DFT results

PBE+D3(BJ) run on Au5Ag6In3 (P3m1, no. 156) finished: density of states within about 0.4 eV of the Fermi energy = 0.267 states/eV per atom
DFT (r2SCAN) run on CdHgSe2 (R3m, no. 160), -1% biaxial strain in the (0001) plane finished: elastic strain energy = 1.661 meV per atom, mean in-plane stress (negative in compression) = -0.846 GPa
DFT-PBE run on Lu2Ge2O5 (P-3m1, no. 164), at 8 GPa finished: m_h* (harmonic average over directions) = 1.466 m_0
DFT-PBEsol run on Ga4SeS3, sheet, -0.8% uniaxial strain in its plane, at right angles to a shortest lattice vector (remark: doubtful) finished: m_h* (harmonic average over directions) = 3.484 m_0
GFN1-xTB (tight binding) run on WSSe (Cm, no. 8), +1.6% biaxial strain in the (100) plane finished: V/N = 18.4 A^3/atom
DFT-PBEsol run on SnSiN2O (Cc, no. 9) finished: Hill-averaged shear modulus G_H = 48.54 GPa, modulus of elasticity (Hill average) = 118.2 GPa, Poisson's ratio (Voigt–Reuss–Hill average) = 0.217, polycrystalline longitudinal elastic wave velocity v_l = 5.619 km/s, transverse sound velocity v_t of the polycrystalline aggregate = 3.378 km/s
PBE+D3(BJ) run on AlCl3 (C2/m), at 1 GPa finished: V/N = 21.3 A^3/atom [experiment: AlCl3 (C2/m) at ambient pressure: volume 22.09 Å³/atom (diffraction)]
DFT-PBE run on KLaTi2O6 (P4/mmm, no. 123), -2.4% biaxial strain in the (001) plane, other dimensions held finished: average nearest-neighbor distance = 2.084 Å, minimum first-shell coordination distance d_min of La = 2.642 Å, maximum first-shell bond length around lanthanum = 2.715 Å
PBEsol+D3(BJ) run on HgPBr (Cm, no. 8) finished: density of states within about 0.2 eV of the Fermi energy = 0.132 states/eV per atom
BLYP run on WAsBr, two-dimensional (2D) nanosheet, +0.5% biaxial strain in its plane (remark: without LO-TO splitting) finished: maximum zone-center phonon frequency (no LO-TO splitting) = 245 cm^-1
GW (G0W0 from LDA) run on zinc oxide (ZnO) (F-43m, no. 216) finished: calculated VBM–CBM gap = 2.16 eV [experiment: band gap 3.27 eV (zinc blende)]
PBEsol+D3(BJ) run on Mg5Se2Te3 (C2/m, no. 12) finished: calculated minimum direct band gap = 0.899 eV
DFT-PBEsol run on CsRbFe4As4 (C2/m, no. 12), no spin finished: density of states within about 0.2 eV of the Fermi energy = 1.102 states/eV per atom, relative energy vs. the run started from ferromagnetic order = 37.71 meV per Fe atom
DFT-PBE run on cubic PbTiO3 (Pm-3m), started as Pmmm finished: E − E(P4mm) = 41.23 meV per atom
DFT-PBEsol run on La3Ag3Si2Ge (P-6, no. 174), +0.5% biaxial strain in the (0001) plane finished: elastic strain energy = 0.326 meV per atom, mean in-plane stress (negative in compression) = 0.556 GPa
PBE+D3(BJ) run on TlAlAs2 (P4/mmm), at 4.5 GPa finished: mean Fermi speed = 9.420 10⁵ m/s
MACE-MPA-0 (machine-learned potential) run on Zr2WSiO8 (R3m, no. 160), +1.5% uniaxial strain along [0001] finished: V/N = 26.4 A^3/atom
DFT-PBEsol run on Zn3SeTe2 (P3m1), +1% biaxial strain in the (0001) plane finished: m_h* (harmonic average over directions) = 0.224 m_0, elastic strain energy = 1.563 meV per atom, mean in-plane stress (negative in compression) = 1.066 GPa
MACE-MPA-0 (machine-learned potential) run on ZrCoH3 (Cmcm), +1.5% biaxial strain in the (001) plane finished: elastic strain energy = 3.037 meV per atom, mean in-plane stress (negative in compression) = 4.065 GPa
mBJ run on KAuSeO6 (P312, no. 149), at 12 GPa finished: calculated VBM–CBM gap = 2.48 eV
DFT-PBE run on NbMoO4 (I-4m2) finished: theoretical density = 5.333 g/cm³, average nearest-neighbor distance = 2.027 Å, lattice constant a = 4.006 Å, c-axis length = 9.814 Å, ⟨d⟩ from the Mo site to its 6 NNs = 2.074 Å
MACE-MPA-0 (machine-learned potential) run on L12 ScIn3 finished: compression modulus = 57 GPa
DFT (LDA) run on Si2GeSn (Cm, no. 8), -3.6% uniaxial strain along [100] finished: maximum first-shell bond length around germanium = 2.598 Å, average lateral strain = 0.920 %
hybrid DFT (HSE06) run on HfSSe (P2/m), +2.25% biaxial strain in the (100) plane, other dimensions held finished: calculated minimum direct band gap = 1.543 eV
DFT-PBE run on baddeleyite-type TaNO, +3% uniaxial strain along [100], other dimensions held finished: m_e* = 1.08 m_0
LAK run on GaBP2 (R3m, no. 160) finished: V/N = 16.3 A^3/atom
DFT (r2SCAN) run on Mo2SSe3, sheet, +0.75% biaxial strain in its plane finished: average nearest-neighbor distance = 2.474 Å, geometric thickness (center to center of the outermost atoms) = 3.348 Å, minimum first-shell coordination distance d_min of Mo = 2.409 Å, maximum first-shell bond length around molybdenum = 2.547 Å
PET-OMat-S (machine-learned potential) run on GeSi5N8 (Pm, no. 6), -0.8% biaxial strain in the (001) plane finished: V/N = 10.8 A^3/atom
vdW-DF-cx run on Ta3NiSi4 (Pm, no. 6) finished: calculated VBM–CBM gap = 0.00 eV
r2SCAN+rVV10 run on cubic barium titanate (Pm-3m, no. 221), started as Pm-3m finished: V/N = 12.7 A^3/atom [experiment: volume 12.87 Å³/atom (diffraction)]
DFT-PBEsol run on Cd3HgS4 (P3m1) finished: theoretical density = 5.532 g/cm³, average nearest-neighbor distance = 2.530 Å, lattice constant a = 4.140 Å, c-axis length = 26.94 Å, ⟨d⟩ from the S site to its 4 NNs = 2.532 Å
optB86b-vdW run on manganese phosphorus trisulfide (MnPS3), two-dimensional (2D) nanosheet, on the lattice of MnPSe3 finished: calculated VBM–CBM gap = 0.19 eV